Relaxed structures from a DFT study of Bi on Si's site in HfSiO4 (I41/amd)

They can include metastable forms and reference structures, such as a clean host or a free molecule. Learned potentials proposed many of the starting structures, and made any amorphous part.

A periodic cell (BiHf16O64Si15, charge -2, atomic moments summing to 0.8 μB), relaxed in r2SCAN with forces of up to 0.21 eV/Å left:
96
Lattice="6.5812 -6.5812 5.9708 6.5812 6.5812 5.9708 -6.5812 -6.5812 5.9708" pbc="T T T"
O 0.31 0.297 0.911
O -1.187 -1.584 2.647
O 1.234 -1.647 2.683
Si 0.019 -1.628 3.748
Hf 3.258 1.554 3.807
O 3.27 -2.882 4.134
O 3.35 -0.52 4.171
O 0.094 -2.834 4.842
O -0.13 -0.386 4.785
Hf 0.086 -4.957 5.255
Si 3.176 -1.766 5.371
O 2.113 -5.183 5.621
O -4.421 -4.87 5.629
O -2.013 -4.952 5.701
O 4.538 -4.909 5.696
O 4.559 1.598 5.697
O 2.156 1.709 5.788
O 1.983 -0.988 6.231
O 4.542 -1.555 6.323
O 2.675 -3.076 6.557
Hf 6.594 -1.685 6.729
Hf 0.089 -1.638 6.723
Hf 6.651 4.922 6.668
Si -3.259 -4.946 6.759
Si 3.277 -4.673 6.759
Si 3.387 1.629 6.821
O 0.011 -3.748 7.135
O 6.622 -3.681 7.071
O 0.026 -6.172 7.181
O 6.609 0.412 7.179
O 6.592 2.84 7.168
O -3.28 -6.176 7.822
O 3.207 -6.04 7.844
O -3.267 -3.744 7.846
O 3.433 0.443 7.925
O 3.402 2.886 7.854
Hf 3.313 -8.175 8.209
Si -0.019 -4.94 8.235
O 3.931 -3.879 8.186
Hf 3.351 -1.733 8.165
Si 6.628 1.63 8.248
Hf -3.263 -8.244 8.3
Bi 5.977 -5.14 8.47
O -1.166 -8.221 8.644
O 1.264 -8.208 8.645
O -1.166 -1.737 8.607
O 1.277 -1.747 8.597
O 7.848 -1.662 8.673
O 5.408 -1.645 8.674
O -1.208 -4.961 9.327
O 1.208 -4.88 9.319
O 7.859 1.63 9.3
O 5.444 1.664 9.364
O 7.852 -4.972 9.526
Si 0.043 -8.216 9.723
Si 0.051 -1.709 9.671
Si 6.627 -1.66 9.739
Hf 3.181 -4.941 9.834
Hf 3.356 1.638 9.763
Hf 9.922 1.61 9.769
O 3.353 -9.422 10.129
O 9.95 -0.485 10.102
O 3.327 -7.002 10.15
O 3.246 -2.864 10.188
O 9.933 -2.904 10.166
O 3.312 -0.417 10.199
O 0.041 -0.459 10.669
O 0.052 -9.433 10.78
O 0.074 -6.994 10.791
O 0.035 -2.896 10.791
O 6.594 -2.867 10.834
O 6.614 -0.444 10.82
Hf 0.07 -11.533 11.249
Si 3.336 -8.231 11.227
Si 9.912 -1.667 11.213
Si 3.322 -1.644 11.246
Hf -0.008 -4.959 11.252
Hf 6.715 -4.93 11.347
O 4.518 -4.932 11.599
O 2.073 -4.954 11.7
O 2.117 -8.224 12.3
O 4.555 -8.245 12.295
O 2.126 -1.72 12.33
O 4.554 -1.652 12.307
O 8.69 -1.663 12.291
O 11.12 -1.609 12.299
Si 3.343 -4.951 12.735
Hf 6.602 -1.645 12.723
O 6.531 -6.154 13.187
O 6.611 -3.706 13.187
O 3.361 -6.182 13.791
O 3.363 -3.741 13.805
Hf 3.337 -8.269 14.205
Si 6.607 -4.935 14.254
O 5.404 -4.924 15.33
O 7.858 -4.933 15.279

A periodic cell (BiHf16O64Si15, charge -5), relaxed in r2SCAN with forces of up to 0.44 eV/Å left:
96
Lattice="6.5812 -6.5812 5.9708 6.5812 6.5812 5.9708 -6.5812 -6.5812 5.9708" pbc="T T T"
O -1.204 -1.634 2.671
O 1.23 -1.616 2.706
Si 0.002 -1.635 3.758
Hf 3.227 1.54 3.839
O 3.264 -2.875 4.1
O 3.361 -0.531 4.182
O 0.097 -2.884 4.817
O -0.13 -0.472 4.879
Hf 0.078 -5.059 5.213
Si 3.162 -1.783 5.361
O 2.098 -5.205 5.598
O -4.365 -5.031 5.599
O -1.991 -4.974 5.704
O 4.502 -4.846 5.701
O 4.577 1.619 5.709
O 2.173 1.753 5.836
O 4.527 -1.594 6.302
O 2.014 -0.958 6.26
O 2.619 -3.076 6.476
Hf 6.609 -1.677 6.642
O 7.07 -3.538 6.744
Hf 0.101 -1.683 6.713
Hf 6.64 5.036 6.691
Si -3.244 -4.972 6.76
Si 3.237 -4.679 6.766
Si 3.409 1.681 6.837
O 6.809 -6.25 6.896
O 0.047 -6.167 7.146
O 0.013 -3.767 7.126
O 6.635 0.44 7.138
O 6.623 2.859 7.173
O -3.26 -6.175 7.844
O 3.158 -6.066 7.789
O -3.292 -3.745 7.815
O 3.429 0.481 7.921
O 3.426 2.924 7.877
Hf 3.323 -1.7 8.136
Hf 3.327 -8.109 8.197
Si 0.008 -4.951 8.233
O 3.726 -3.831 8.195
Si 6.635 1.633 8.224
Hf -3.274 -8.234 8.288
O 1.263 -8.184 8.631
O -1.194 -8.114 8.581
Bi 5.912 -4.589 8.648
O -1.183 -1.769 8.613
O 1.266 -1.774 8.593
O 5.352 -1.524 8.61
O 7.847 -1.671 8.661
O -1.201 -4.968 9.309
O 1.225 -4.903 9.318
O 5.445 1.642 9.34
O 7.857 1.601 9.289
O 7.871 -5.136 9.628
Si 0.004 -8.17 9.658
Si 6.568 -1.921 9.675
Si 0.04 -1.725 9.669
Hf 3.356 1.626 9.761
Hf 9.929 1.608 9.787
Hf 3.294 -4.971 9.873
O 3.345 -7.042 10.132
O 9.957 -0.49 10.114
O 3.317 -9.464 10.189
O 9.908 -2.908 10.166
O 3.306 -0.452 10.153
O 3.243 -2.89 10.253
O -0.114 -9.418 10.614
O 0.059 -0.473 10.65
O 0.069 -6.975 10.758
O 0.039 -2.904 10.785
O 6.568 -0.548 10.757
O 6.779 -2.861 11.038
Si 3.35 -8.237 11.232
Hf 0.023 -4.931 11.239
Si 9.914 -1.672 11.215
Si 3.313 -1.642 11.246
Hf 0.087 -11.507 11.33
Hf 6.702 -4.984 11.396
O 2.088 -4.982 11.714
O 4.534 -4.996 11.703
O 4.559 -8.272 12.307
O 2.145 -8.089 12.29
O 2.126 -1.671 12.344
O 4.547 -1.65 12.295
O 8.725 -1.63 12.316
O 11.131 -1.62 12.283
Hf 6.622 -1.648 12.701
Si 3.327 -4.97 12.772
O 6.544 -6.199 13.249
O 6.575 -3.721 13.265
O 3.342 -6.182 13.84
O 3.337 -3.737 13.808
Hf 3.3 -8.273 14.208
Si 6.598 -4.963 14.3
O 5.375 -4.985 15.346
O 7.866 -4.936 15.3

A periodic cell (BiHf42O168Si41, charge -5), relaxed in r2SCAN:
252
Lattice="-13.1625 0 5.9708 -6.5812 -13.1625 0 3.2906 3.2906 14.927" pbc="T T T"
O -4.473 -8.065 0.321
O -6.108 -10.109 0.757
Si -3.29 -4.9 0.767
O -6.335 -12.818 0.935
O -10.069 -12.667 1.783
O -3.274 -6.118 1.849
O -3.297 -3.675 1.831
O -9.513 -10.426 2.222
Si -6.576 -4.941 2.24
Hf -3.286 -1.504 2.21
Bi -7.314 -11.185 2.633
O -7.867 -8.091 2.644
O -5.368 -8.204 2.669
O -5.36 -1.651 2.658
O -1.228 -1.599 2.662
O -7.786 -4.93 3.329
O -5.361 -4.945 3.324
O -11.989 -11.488 3.365
Si -6.635 -8.412 3.7
Hf -9.869 -4.969 3.73
Hf -3.292 -4.921 3.724
Si -6.567 -1.664 3.747
Hf -9.904 -11.549 3.909
O -9.857 -2.88 4.142
O -9.919 -6.978 4.21
O -3.284 -6.995 4.17
O -3.291 -2.893 4.183
O -3.331 -0.467 4.176
O -9.975 -9.443 4.286
O -13.152 -9.44 4.84
O -6.623 -7.066 4.781
O -13.14 -7.011 4.814
O -6.564 -2.882 4.819
O -6.572 -0.442 4.825
O -0.029 -0.472 4.902
O -6.438 -9.387 5.031
Hf -6.589 -5.016 5.203
Si -9.855 -1.666 5.222
Si -3.3 -1.681 5.247
Hf -13.178 -11.519 5.251
Hf -6.523 -11.513 5.341
Si -9.905 -8.192 5.271
Hf -13.159 -4.923 5.256
O -17.564 -11.598 5.552
O -8.668 -11.561 5.733
O -15.201 -11.502 5.69
O -4.514 -4.956 5.651
O -11.091 -4.922 5.659
O -8.653 -4.932 5.652
O -2.073 -4.939 5.653
O -11.133 -11.556 5.756
O -15.22 -8.229 6.301
O -11.053 -1.704 6.306
O -4.513 -1.656 6.334
O -2.093 -1.661 6.339
O -8.637 -1.647 6.298
O -11.106 -8.181 6.381
O -8.681 -8.203 6.355
O -4.468 -8.174 6.374
Si -16.463 -11.521 6.737
Hf -13.174 -8.232 6.748
Hf -6.578 -8.217 6.732
Si -9.871 -4.923 6.728
Si -3.295 -4.942 6.721
Hf -6.59 -1.663 6.728
Hf -13.144 -1.518 6.672
Si -9.884 -11.527 6.79
O -6.592 -6.145 7.121
O -13.159 -3.736 7.129
O -6.595 -3.718 7.137
O -13.166 -10.304 7.165
O -6.612 -10.287 7.245
O -13.175 -6.169 7.155
O -6.599 0.412 7.163
O -0.023 0.398 7.224
O -16.488 -10.292 7.802
O -9.878 -6.135 7.813
O -3.267 -6.148 7.81
O -9.86 -3.713 7.815
O -3.297 -3.721 7.795
O -9.865 0.422 7.81
O -9.882 -10.301 7.853
O -3.303 0.421 7.868
Si -13.183 -11.528 8.239
Hf -16.521 -8.224 8.215
Hf -9.879 -8.215 8.231
Hf -3.292 -8.221 8.246
Si -13.166 -4.929 8.211
Si -6.592 -4.934 8.21
Hf -9.897 -1.624 8.223
Hf -3.298 -1.647 8.233
Si -0.012 1.635 8.268
O -14.404 -8.236 8.643
O -7.808 -1.66 8.631
O -5.373 -1.654 8.646
O -1.228 -1.659 8.646
O -11.962 -8.233 8.663
O -7.817 -8.211 8.659
O -5.363 -8.221 8.652
O -11.93 -1.644 8.668
O -14.379 -11.519 9.325
O -11.947 -11.527 9.304
O -14.377 -4.937 9.302
O -11.95 -4.944 9.295
O -7.808 -4.942 9.287
O -5.359 -4.943 9.254
O -1.226 1.623 9.349
O 1.224 1.635 9.317
O -18.489 -11.662 9.561
Si -13.191 -8.235 9.724
Si -6.588 -8.227 9.721
Hf -9.874 -4.926 9.707
Hf -3.293 -4.929 9.688
Si -13.174 -1.616 9.711
Si -6.599 -1.65 9.716
Si -0.003 -1.644 9.713
Hf -3.301 1.649 9.747
Hf -16.573 -11.517 9.758
O -9.891 -9.44 10.145
O -9.887 -7.004 10.12
O -3.298 -7.003 10.132
O -9.891 -2.867 10.143
O -3.278 -2.84 10.103
O -9.824 -0.437 10.147
O -3.301 -0.42 10.149
O -16.478 -9.43 10.153
O -6.596 -9.46 10.774
O -13.163 -9.446 10.809
O -13.185 -7.013 10.797
O -6.581 -7.005 10.775
O -13.177 -2.872 10.77
O -6.607 -2.869 10.784
O -6.588 -0.441 10.796
O -0.006 -0.433 10.797
Si -16.454 -8.211 11.221
Si -9.88 -8.213 11.207
Si -3.306 -8.218 11.235
Hf -13.171 -4.931 11.192
Hf -6.589 -4.941 11.238
Si -9.869 -1.647 11.218
Si -3.293 -1.645 11.211
Hf -6.597 1.624 11.201
Hf 0.009 1.65 11.219
O -4.505 -4.817 11.508
O -11.114 -4.978 11.608
O -8.696 -4.903 11.595
O -2.068 -4.884 11.567
O -4.512 1.641 11.62
O -2.082 1.644 11.646
O -15.19 -11.518 11.674
O -17.618 -11.497 11.763
O -15.221 -8.23 12.289
O -11.093 -8.203 12.287
O -8.66 -8.219 12.264
O -4.549 -8.248 12.255
O -8.659 -1.671 12.305
O -4.513 -1.658 12.28
O -11.09 -1.613 12.291
O -2.069 -1.633 12.276
Si -3.319 -4.873 12.616
Hf -13.159 -8.234 12.71
Hf -6.564 -8.227 12.733
Si -9.899 -4.922 12.686
Hf -6.582 -1.732 12.721
Hf -13.167 -1.642 12.694
Hf 0.001 -1.639 12.703
Si -3.307 1.639 12.711
Si -9.799 1.651 12.764
O -6.651 -6.134 13.017
O -13.141 -10.309 13.126
O -6.553 -10.331 13.062
O -13.152 -6.154 13.112
O -6.577 -3.786 13.082
O -13.153 -3.721 13.101
O -6.555 0.407 13.114
O 0.012 0.424 13.12
O -3.45 -6.119 13.573
O -10.008 -3.689 13.725
O -3.26 -3.67 13.708
O -16.386 -10.292 13.835
O -9.921 -10.307 13.78
O -9.81 -6.127 13.781
O -9.82 0.426 13.828
O -3.307 0.419 13.779
Hf -9.829 -8.236 14.19
Si -13.139 -4.934 14.187
Hf -9.874 -1.656 14.207
Hf -3.292 -1.653 14.208
Si -6.563 1.621 14.188
Si -0.003 1.661 14.183
Hf -3.256 -8.199 14.302
Si -6.746 -5.056 14.289
O -7.833 -8.471 14.539
O -14.374 -8.218 14.611
O -11.946 -8.231 14.601
O -5.417 -8.138 14.609
O -5.372 -1.677 14.604
O -11.955 -1.633 14.604
O -7.801 -1.6 14.611
O -1.206 -1.619 14.597
O -14.366 -4.929 15.25
O -5.384 -4.844 15.228
O -7.919 -4.248 15.165
O -1.242 1.636 15.232
O -11.929 -4.937 15.27
O -7.776 1.639 15.269
O -5.354 1.632 15.278
O 1.197 1.698 15.266
O -7.265 -6.351 15.409
Hf -3.306 -4.968 15.571
Si -13.154 -8.228 15.687
Si -6.676 -7.97 15.698
Hf -9.792 -4.923 15.666
Si -6.585 -1.67 15.693
Hf -9.855 1.643 15.699
Hf -3.285 1.649 15.694
O -9.907 -9.457 16.123
O -16.447 -9.439 16.12
O -9.902 -7.031 16.089
O -9.961 -2.855 16.103
O -3.255 -2.818 16.055
O -9.874 -0.439 16.107
O -3.298 -0.408 16.112
O -6.57 -0.425 16.747
O -13.161 -9.451 16.754
O -13.155 -7.004 16.755
O -13.157 -2.861 16.754
O -6.549 -2.829 16.826
Hf -6.588 -5.011 17.071
Si -9.894 -8.229 17.19
Hf -13.143 -4.935 17.164
Si -9.891 -1.651 17.187
Hf -6.568 1.629 17.171
O -11.081 1.578 17.549
O -8.652 -4.976 17.565
O -11.078 -4.946 17.601
O -8.645 1.595 17.557
O -4.497 1.635 17.598
O -15.223 -8.201 18.237
O -8.663 -1.66 18.249
O -11.113 -8.228 18.268
O -11.1 -1.642 18.269
Si -9.87 1.601 18.633
Hf -13.181 -8.233 18.679
Si -9.855 -4.946 18.669
O -13.173 -6.132 19.081
O -13.123 -3.705 19.052
O -6.556 2.833 19.058
O -9.891 2.844 19.621
O -9.87 0.391 19.708
Si -13.146 -4.903 20.151
O -11.948 -1.646 20.581

A periodic cell (BiHf16O64Si15, charge +1), relaxed in HSE06 with forces of up to 0.17 eV/Å left:
96
Lattice="6.5812 -6.5812 5.9708 6.5812 6.5812 5.9708 -6.5812 -6.5812 5.9708" pbc="T T T"
O -1.199 -1.604 2.644
O 1.207 -1.561 2.647
Si 0.002 -1.628 3.733
Hf 3.427 1.642 3.802
O 3.291 -2.848 4.143
O 3.333 -0.425 4.152
O 0.012 -2.857 4.789
O -0.009 -0.433 4.835
Hf 0.006 -4.935 5.218
Si 3.301 -1.639 5.221
O -4.527 -4.932 5.646
O 4.498 -4.949 5.593
O -2.083 -4.931 5.653
O 2.082 -4.935 5.654
O 4.551 1.645 5.669
O 2.112 1.645 5.762
O 2.091 -1.642 6.297
O 4.515 -1.613 6.288
Hf 6.583 -1.532 6.648
Si -3.303 -4.939 6.715
Si 3.314 -4.938 6.708
Hf 0.005 -1.669 6.694
Hf 6.585 4.862 6.665
O 6.491 -3.599 6.804
Si 3.347 1.646 6.773
O 6.542 -6.232 6.853
O 0.011 -6.142 7.104
O 0.013 -3.731 7.105
O 6.595 2.855 7.148
O 6.599 0.457 7.15
O -3.336 -6.141 7.803
O 3.35 -6.139 7.796
O -3.372 -3.742 7.811
O 3.367 -3.732 7.792
O 3.363 0.429 7.835
O 3.364 2.864 7.832
Hf -3.288 -8.225 8.207
Hf 3.303 -8.221 8.208
Si 0.03 -4.937 8.178
Bi 6.696 -4.875 8.204
Hf 3.301 -1.648 8.206
Si 6.587 1.658 8.234
O -1.21 -8.164 8.581
O 1.224 -8.163 8.582
O 7.78 -1.752 8.605
O -1.213 -1.705 8.589
O 1.221 -1.699 8.587
O 5.379 -1.68 8.614
O -1.169 -4.93 9.264
O 1.226 -4.931 9.264
O 5.38 1.648 9.308
O 7.793 1.65 9.306
O 5.314 -4.95 9.538
Si 0.007 -8.18 9.643
O 7.942 -4.989 9.63
Hf 3.245 -4.937 9.744
Si 0.005 -1.685 9.651
Si 6.582 -1.664 9.7
Hf 3.317 1.648 9.718
Hf 9.85 1.645 9.711
O 3.283 -9.433 10.12
O 3.286 -7.008 10.122
O 3.282 -2.863 10.117
O 9.91 -2.87 10.125
O 3.283 -0.436 10.123
O 9.861 -0.449 10.107
O 0.007 -9.413 10.658
O 0.007 -6.979 10.747
O 0.002 -0.455 10.675
O 0.009 -2.88 10.756
O 6.585 -2.877 10.783
O 6.6 -0.44 10.758
Hf -0.014 -11.52 11.031
Si 3.289 -8.222 11.192
Hf 0.029 -4.925 11.194
Si 3.29 -1.651 11.191
Si 9.881 -1.653 11.191
Hf 6.581 -4.947 11.353
O 2.068 -4.934 11.623
O 4.491 -4.939 11.701
O 2.071 -8.2 12.26
O 4.495 -8.241 12.273
O 2.077 -1.667 12.265
O 8.673 -1.655 12.267
O 11.097 -1.66 12.259
O 4.503 -1.646 12.264
Si 3.261 -4.937 12.729
Hf 6.589 -1.626 12.664
O 6.583 -6.165 13.138
O 6.585 -3.709 13.133
O 3.242 -6.156 13.79
O 3.248 -3.72 13.791
Hf 3.291 -8.231 14.175
Si 6.59 -4.935 14.178
O 5.357 -4.939 15.216
O 7.815 -4.938 15.226

A periodic cell (BiHf16O64Si15, net moment 1 μB), relaxed in HSE06:
96
Lattice="6.5812 -6.5812 5.9708 6.5812 6.5812 5.9708 -6.5812 -6.5812 5.9708" pbc="T T T"
O -1.191 -1.607 2.642
O 1.227 -1.59 2.682
Si -0.001 -1.637 3.74
O 1.414 1.178 3.73
Hf 3.412 1.617 3.839
O 3.403 -0.458 4.14
O 3.308 -2.873 4.161
O 0.004 -2.883 4.785
O -0.093 -0.496 4.893
Hf 0.003 -4.942 5.219
Si 3.297 -1.648 5.221
O 4.449 -5.038 5.548
O -4.536 -4.882 5.671
O -2.088 -4.921 5.654
O 2.063 -4.941 5.656
O 4.56 1.645 5.679
O 2.122 1.697 5.801
O 2.072 -1.638 6.28
O 4.487 -1.543 6.302
Hf 6.563 -1.533 6.602
Si -3.299 -4.947 6.726
Si 3.308 -4.946 6.701
O 6.122 -3.532 6.713
Hf -0.007 -1.68 6.709
Hf 6.594 4.984 6.696
Si 3.364 1.661 6.79
O 6.57 -6.137 6.945
O 0.01 -6.148 7.109
O 0.008 -3.737 7.115
O 6.599 0.478 7.134
O 6.604 2.894 7.147
O -3.279 -6.166 7.784
O 3.338 -6.136 7.799
O -3.378 -3.761 7.844
O 3.355 -3.718 7.76
O 3.392 2.879 7.848
O 3.349 0.443 7.851
Hf -3.278 -8.228 8.209
Hf 3.321 -8.206 8.208
Si 0.048 -4.944 8.194
Bi 6.93 -4.598 8.206
Hf 3.299 -1.641 8.204
Si 6.582 1.684 8.218
O -1.194 -8.177 8.561
O 1.243 -8.136 8.564
O -1.219 -1.695 8.612
O 1.218 -1.68 8.596
O 7.765 -1.744 8.569
O 5.36 -1.642 8.629
O -1.157 -4.927 9.278
O 1.258 -4.921 9.265
O 5.378 1.644 9.303
O 7.79 1.644 9.296
O 5.39 -4.955 9.465
Si 0.025 -8.163 9.621
Hf 3.349 -4.934 9.719
Si 0.008 -1.666 9.669
Si 6.579 -1.663 9.687
Hf 9.846 1.63 9.7
Hf 3.303 1.657 9.727
O 3.292 -9.426 10.115
O 3.305 -7.006 10.133
O 3.287 -2.856 10.105
O 9.883 -2.883 10.129
O 9.834 -0.469 10.084
O 3.271 -0.424 10.139
O 0.059 -9.403 10.613
O 0.009 -6.966 10.732
O 6.644 -2.9 10.741
O 0.005 -0.435 10.699
O 0.019 -2.854 10.771
O 6.607 -0.452 10.759
Hf -0.053 -11.509 11.079
Si 3.288 -8.226 11.195
Hf 0.057 -4.89 11.193
Si 3.293 -1.653 11.191
Si 9.881 -1.657 11.188
Hf 6.597 -4.999 11.304
O 2.091 -4.925 11.613
O 4.51 -4.941 11.684
O 4.521 -1.672 12.243
O 11.102 -1.639 12.25
O 4.477 -8.273 12.298
O 2.061 -8.226 12.253
O 2.089 -1.659 12.277
O 8.682 -1.654 12.269
Si 3.28 -4.938 12.714
Hf 6.601 -1.643 12.656
O 6.586 -6.17 13.14
O 6.589 -3.712 13.119
O 3.25 -6.165 13.771
O 3.267 -3.727 13.786
Hf 3.286 -8.239 14.175
Si 6.596 -4.93 14.177
O 5.356 -4.941 15.215
O 7.815 -4.935 15.234

A periodic cell (BiHf16O64Si15, charge -1), relaxed in HSE06 with forces of up to 0.13 eV/Å left:
96
Lattice="6.5812 -6.5812 5.9708 6.5812 6.5812 5.9708 -6.5812 -6.5812 5.9708" pbc="T T T"
O 0.554 0.231 0.704
O -1.19 -1.605 2.614
O 1.225 -1.644 2.693
Si -0.007 -1.635 3.733
Hf 3.179 1.635 3.764
O 3.308 -2.871 4.196
O 3.29 -0.441 4.156
O -0.027 -2.843 4.812
O -0.09 -0.404 4.795
Hf -0.009 -4.929 5.244
Si 3.283 -1.641 5.245
O -4.431 -4.782 5.557
O 4.517 -5.015 5.696
O -2.059 -4.93 5.684
O 2.079 -4.945 5.678
O 2.056 1.645 5.731
O 4.476 1.63 5.665
O 2.053 -1.62 6.293
O 4.482 -1.631 6.335
Hf 6.617 4.878 6.6
Si -3.313 -4.929 6.723
Hf 6.559 -1.736 6.723
Hf -0.034 -1.644 6.699
Si 3.285 -4.931 6.758
Si 3.285 1.643 6.76
O 6.568 -3.756 6.986
O -0.006 -6.136 7.148
O -0.007 -3.728 7.135
O 6.569 2.817 7.145
O 6.551 0.391 7.173
O -3.345 -6.169 7.766
O -3.355 -3.745 7.827
O 3.286 -3.7 7.8
O 3.302 0.434 7.838
O 3.311 2.871 7.818
O 3.307 -6.115 7.875
Hf -3.305 -8.241 8.224
Hf 3.296 -8.209 8.232
Bi 6.125 -5.357 8.232
Si -0.047 -4.927 8.231
Hf 3.265 -1.646 8.236
Si 6.576 1.615 8.23
O -1.225 -8.199 8.621
O 1.212 -8.194 8.641
O -1.264 -1.769 8.57
O 1.174 -1.689 8.572
O 7.759 -1.692 8.632
O 5.335 -1.69 8.695
O -1.27 -4.952 9.289
O 1.157 -4.934 9.316
O 5.366 1.655 9.312
O 7.775 1.656 9.327
O 7.74 -4.942 9.471
Si -0.049 -1.726 9.627
Si -0.015 -8.218 9.699
Si 6.576 -1.655 9.739
Hf 3.311 1.67 9.719
O 5.149 -4.351 9.805
Hf 9.857 1.624 9.76
Hf 3.217 -4.889 9.866
O 3.327 -9.401 10.101
O 3.114 -2.808 10.12
O 9.853 -0.457 10.142
O 3.286 -6.992 10.15
O 9.847 -2.872 10.162
O 3.259 -0.402 10.172
O -0.128 -0.478 10.596
O -0.016 -9.448 10.727
O -0.012 -2.906 10.749
O -0.028 -7.026 10.795
O 6.572 -0.399 10.776
O 6.737 -2.771 10.905
Hf 0.069 -11.56 11.136
Si 3.273 -8.215 11.208
Hf -0.062 -4.982 11.216
Si 9.87 -1.651 11.224
Si 3.282 -1.642 11.215
Hf 6.523 -4.854 11.296
O 2.017 -4.932 11.682
O 4.444 -5.08 11.84
O 2.051 -8.236 12.268
O 4.466 -8.231 12.292
O 2.116 -1.796 12.312
O 4.523 -1.67 12.254
O 8.687 -1.596 12.333
O 11.096 -1.637 12.279
Hf 6.593 -1.611 12.711
Si 3.196 -4.977 12.806
O 6.567 -6.169 13.146
O 6.555 -3.707 13.164
O 3.142 -6.187 13.867
O 3.24 -3.749 13.855
Hf 3.242 -8.261 14.201
Si 6.553 -4.95 14.202
O 7.798 -4.941 15.238
O 5.334 -4.946 15.259

A periodic cell (BiHf16O64Si15, charge -2, net moment 1 μB), relaxed in HSE06:
96
Lattice="6.5812 -6.5812 5.9708 6.5812 6.5812 5.9708 -6.5812 -6.5812 5.9708" pbc="T T T"
O -1.242 -1.608 2.722
O 1.191 -1.613 2.67
Si -0.001 -1.646 3.763
Hf 3.14 1.642 3.763
O 3.271 -2.842 4.169
O 3.291 -0.43 4.193
O -0.004 -2.904 4.801
O 0.136 -0.536 4.935
Hf 0.01 -4.961 5.243
Si 3.297 -1.649 5.252
O -4.411 -5.099 5.55
O 4.489 -4.897 5.628
O -2.044 -4.946 5.687
O 2.086 -4.938 5.681
O 2.062 1.65 5.741
O 4.484 1.657 5.673
O 4.516 -1.676 6.317
O 2.105 -1.677 6.351
Hf 6.63 -1.591 6.601
Si -3.303 -4.95 6.723
O 7.18 -3.522 6.661
Hf 0.012 -1.682 6.735
Hf 6.571 5.074 6.721
Si 3.314 -4.944 6.76
Si 3.293 1.652 6.762
O 6.658 -6.125 6.983
O 0.001 -6.148 7.138
O 6.579 0.475 7.133
O 0.001 -3.739 7.151
O 6.56 2.899 7.17
O 3.249 -6.175 7.806
O -3.337 -6.14 7.819
O -3.343 -3.707 7.762
O 3.305 0.424 7.819
O 3.313 2.86 7.84
O 3.233 -3.736 7.856
Hf -3.335 -8.198 8.227
Hf 3.271 -8.221 8.232
Si -0.045 -4.948 8.234
Bi 6.018 -4.373 8.227
Hf 3.285 -1.653 8.23
Si 6.581 1.675 8.223
O 1.18 -8.2 8.588
O -1.261 -8.109 8.569
O -1.229 -1.683 8.617
O 1.207 -1.678 8.637
O 5.361 -1.586 8.606
O 7.805 -1.618 8.649
O -1.269 -4.927 9.287
O 1.156 -4.946 9.323
O 5.37 1.629 9.306
O 7.78 1.632 9.321
O 7.753 -5.017 9.471
Si -0.052 -8.159 9.632
Si -0.021 -1.663 9.694
Si 6.573 -1.683 9.696
Hf 3.314 1.617 9.723
O 5.154 -5.521 9.786
Hf 9.866 1.654 9.756
Hf 3.223 -4.995 9.855
O 3.127 -7.071 10.12
O 3.307 -2.886 10.144
O 9.858 -2.856 10.129
O 3.305 -0.474 10.104
O 3.262 -9.475 10.176
O 9.88 -0.436 10.152
O -0.156 -9.399 10.606
O -0.02 -0.431 10.712
O -0.007 -6.975 10.752
O -0.026 -2.853 10.784
O 6.524 -2.858 10.828
O 6.575 -0.456 10.778
Hf 0.074 -11.492 11.176
Si 3.288 -8.236 11.214
Hf -0.062 -4.887 11.215
Si 3.28 -1.664 11.205
Si 9.866 -1.654 11.214
Hf 6.539 -5.021 11.253
O 2.026 -4.943 11.676
O 4.452 -4.81 11.829
O 4.525 -8.215 12.255
O 2.122 -8.063 12.304
O 2.061 -1.66 12.265
O 8.648 -1.67 12.277
O 4.474 -1.636 12.287
O 11.069 -1.646 12.299
Hf 6.558 -1.653 12.67
Si 3.208 -4.901 12.797
O 6.57 -6.172 13.156
O 6.574 -3.707 13.151
O 3.246 -6.131 13.845
O 3.16 -3.689 13.857
Hf 3.27 -8.22 14.195
Si 6.563 -4.931 14.2
O 5.338 -4.942 15.246
O 7.803 -4.932 15.246
